Calculations on Ga2AlS4 in P63/mmc, #194 with G₀W₀@r²SCAN yield a theoretical G0W0 band gap of 2.87 eV.
Calculations on KLuO2 in R-3m, #166 with G₀W₀@r²SCAN yield a theoretical G0W0 band gap of 6.25 eV.
In the lab, Li2ZnSnS4 (phase not stated) shows a band gap of 2.87 eV. With G₀W₀@r²SCAN, we obtain for Li2ZnSnS4 in I-4 (against: ZnS) a theoretical G0W0 band gap of 3.95 eV.
Calculations on NaPrTe2 in I4/mcm, #140 with G₀W₀@r²SCAN (remark: 4f levels left out) yield a theoretical G0W0 band gap of 0.64 eV.
With G₀W₀@r²SCAN, we obtain for Cs2AuI5 in I4mm, #107 a theoretical G0W0 band gap of 1.42 eV.
Calculations on TlIn4O5(OH)Cl4 in Cmc21, #36 with G₀W₀@r²SCAN yield a theoretical G0W0 band gap of 2.27 eV.
Calculations on SnGeS4 in Pban, #50 with G₀W₀@r²SCAN yield a theoretical G0W0 band gap of 2.50 eV.
With G₀W₀@r²SCAN, we obtain for PtBr2F2 in C2/c, #15 a theoretical G0W0 band gap of 3.12 eV.
With G₀W₀@r²SCAN, we obtain for K4MgSi2Se2 in P-42m a theoretical G0W0 band gap of 1.82 eV.
With G₀W₀@r²SCAN, we obtain for Cd10P2O4S9F4 in P-4, #81 a theoretical G0W0 band gap of 2.58 eV.
With G₀W₀@r²SCAN, we obtain for SrSiO3 in Cmcm, #63 a theoretical G0W0 band gap of 7.84 eV.
Calculations on Pr4PdO7 in C2/m, #12 with G₀W₀@r²SCAN (remark: 4f levels left out) yield a theoretical G0W0 band gap of 2.21 eV.
Experiment gives CaAlSiN3 (alloy, Cmc21) a band gap of 5.0 eV. Calculations on CaAlSiN3 in Cc, #9 with G₀W₀@r²SCAN yield a theoretical G0W0 band gap of 5.63 eV.
Calculations on Li4Zn2GaSbS8 in C2, #5 with G₀W₀@r²SCAN yield a theoretical G0W0 band gap of 3.06 eV.
Calculations on TaReO6 in P4/n with G₀W₀@r²SCAN yield a theoretical G0W0 band gap of 2.23 eV.
With G₀W₀@r²SCAN, we obtain for BiZn6IO8F8 in P2/m, #10 a theoretical G0W0 band gap of 3.09 eV.
With G₀W₀@r²SCAN, we obtain for RbAl3Sb2Te2 in I-4m2, #119 a theoretical G0W0 band gap of 2.32 eV.
Calculations on HgBeO2 in I-42d, #122 with G₀W₀@r²SCAN yield a theoretical G0W0 band gap of 1.55 eV.
Calculations on Ba3WO6 in Fm-3m, #225 with G₀W₀@r²SCAN yield a theoretical G0W0 band gap of 4.50 eV.
Calculations on Cs2Ba2SrO4 in R-3m, #166 with G₀W₀@r²SCAN yield a theoretical G0W0 band gap of 3.15 eV.
Calculations on scheelite-type TlTcO4 with G₀W₀@r²SCAN yield a theoretical G0W0 band gap of 4.01 eV.
With G₀W₀@r²SCAN, we obtain for Cs3Al2H3F6 in P63/m, #176 a theoretical G0W0 band gap of 7.21 eV.
With G₀W₀@r²SCAN, we obtain for V2W8Mo2O35 in C2, #5 a theoretical G0W0 band gap of 3.24 eV.
In the lab, Si3N4 (Fd-3m) shows a band gap of 4.85 eV (powder, soft X-ray emission and absorption). With G₀W₀@r²SCAN, we obtain for γ-Si3N4 in Fd-3m a theoretical G0W0 band gap of 5.46 eV.
Calculations on In4As3P in Pmm2, #25 with G₀W₀@r²SCAN yield a theoretical G0W0 band gap of 0.57 eV.
With G₀W₀@r²SCAN, we obtain for TlAsO4 in Cmcm, #63 a theoretical G0W0 band gap of 2.41 eV.
Calculations on GaAsO4 in Cmcm, #63 with G₀W₀@r²SCAN yield a theoretical G0W0 band gap of 4.95 eV.
Calculations on InNbO3 in R-3, #148 with G₀W₀@r²SCAN yield a theoretical G0W0 band gap of 1.64 eV.
With G₀W₀@r²SCAN, we obtain for ZnSbO3F in Pca21 a theoretical G0W0 band gap of 2.96 eV.
With G₀W₀@r²SCAN, we obtain for orthorhombic BeSiN2 in Pna21, #33 a theoretical G0W0 band gap of 7.41 eV.
With G₀W₀@r²SCAN, we obtain for KLiO in Cmce, #64 a theoretical G0W0 band gap of 5.34 eV.
Calculations on CsSi3BP4 in C2/m, #12 with G₀W₀@r²SCAN yield a theoretical G0W0 band gap of 2.37 eV.